Calculated properties

orthorhombic NH4At (space group Imm2) | PBEsol0 | theoretical lowest direct bandgap 4.448 eV
orthorhombic CuLaO3 (space group Ama2) | revPBE0 | Debye temperature from elastic constants 427.1 K
FeRhCoSi (space group F-43m), +1% uniaxial strain along [001] | PBEsol (remark: without LO-TO splitting) | highest-frequency Γ mode without LO–TO splitting 293 cm⁻¹
rhombohedral OsFrF6 (space group R-3m), biaxially strained by +2% in the (10-10) plane, cell otherwise fixed | HSE06 | theoretical band-gap energy 3.74 eV
trigonal RuZr2N3 (space group P-3m1), keeping the Zr2NbN3 lattice | HSE06 | near-Fermi-level density of states (DOS, window half-width ≈ 0.2 eV) 0.238 states/eV per atom
tetragonal Ta2ZrNbGe2 (space group I4mm) | WC | near-Fermi-level density of states (DOS, window half-width ≈ 0.2 eV) 0.379 states/eV per atom
tetragonal InAg (space group P4/nmm) | HSE03+SOC | theoretical band-gap energy 0.00 eV
tetragonal ZnCu2GeTe4 (space group I-4), uniaxially strained by -2% along [100] | r2SCAN | strain energy per atom 1.572 meV atom⁻¹ | uniaxial stress σ (positive in tension) -0.913 GPa
TaMn2S6 (space group C2/m) | PBEsol | magnetic moment per atom 0.58 μ_B/atom
triclinic tungsten oxytetrabromide (space group P1) | r²SCAN+rVV10 | unit-cell edge length a 3.850 Å | length of lattice vector b 6.668 Å | c 6.668 Å | density 5.497 g/cc | mean NN distance 2.223 Å | mean nearest-neighbor distance d_NN(Br) 2.457 Å
monoclinic SbSO3F (space group P2_1/m) | LDA | theoretical lowest direct bandgap 3.262 eV
monoclinic Ga2AlNO7 (space group Cm) | SevenNet-0 (machine-learned potential) (remark: without LO-TO splitting) | highest-frequency Γ mode without LO–TO splitting 1366 cm⁻¹
rhombohedral PtV3Hf2 (space group R-3m), uniaxially strained by +0.75% along [0001] | r2SCAN | frequency of the lowest Γ-point optical mode (negative values denote imaginary frequencies) 111.1 cm⁻¹
PdSeO3 (space group P21/m), -1.6% biaxial strain in the (001) plane | HSE06 | theoretical band-gap energy 2.69 eV; vs measured: PdSeO3 (P21/m): optical gap 2.71 eV (nanostructure, 2 layers, UV-vis absorption)
cubic Pt6Mg2C (space group Fm-3m), keeping the Mg2Rh6C lattice | r2SCAN | theoretical band-gap energy 0.00 eV
orthorhombic WMoTe4 (space group Pmm2) | rev-vdW-DF2 | highest Γ-point phonon frequency of the simulation cell 275.5 cm⁻¹ | excess enthalpy over a mechanical mixture of P-6m2 MoTe2 and P-6m2 WTe2 -4.350 meV atom⁻¹
tetragonal GeSi4C5 (space group I-4m2) | r2SCAN | ΔE_f -0.21 eV per atom
trigonal Pb7Ge9 (space group P3m1), keeping the Sn7Ge9 lattice | r2SCAN (remark: without LO-TO splitting) | highest-frequency Γ mode without LO–TO splitting 270 cm⁻¹
orthorhombic PdTi2Si2 (space group Immm) | HSE06 | mean atomic volume 14.8 Å³ per atom
trigonal Mg2CaP2O8 (space group P-3) | MACE-MPA-0 (machine-learned potential) (remark: without LO-TO splitting) | highest-frequency Γ mode without LO–TO splitting 1135 cm⁻¹
rhombohedral Sr2TeBr2 (space group R-3m), uniaxially strained by +1.5% along [0001] | MACE-MPA-0+D3(BJ) (machine-learned potential) (remark: without LO-TO splitting) | highest-frequency Γ mode without LO–TO splitting 152 cm⁻¹
triclinic MoZr3S4Se2Te2 (space group P1) | MS0 | near-Fermi-level density of states (DOS, window half-width ≈ 0.4 eV) 0.282 states/eV per atom | spin polarization P close to the Fermi level 38.42 % | largest single-site spin moment (m_max) 1.301 Bohr magnetons
orthorhombic PtRhIrNb (space group Pmmm) | PBEsol | near-Fermi-level density of states (DOS, window half-width ≈ 0.2 eV) 0.602 states/eV per atom | ⟨v_F⟩ 4.183 10⁵ m/s | Hill-averaged shear modulus G_H 167.5 GPa | Hill Young's modulus E_H 424.8 GPa | directionally averaged bare plasma frequency 4.959 eV | orientationally averaged ρλ figure of merit 10.06 10⁻¹⁶ Ω m²
MgTeSe4 (space group P2/c) | HSE06 | ΔE_f -0.25 eV per atom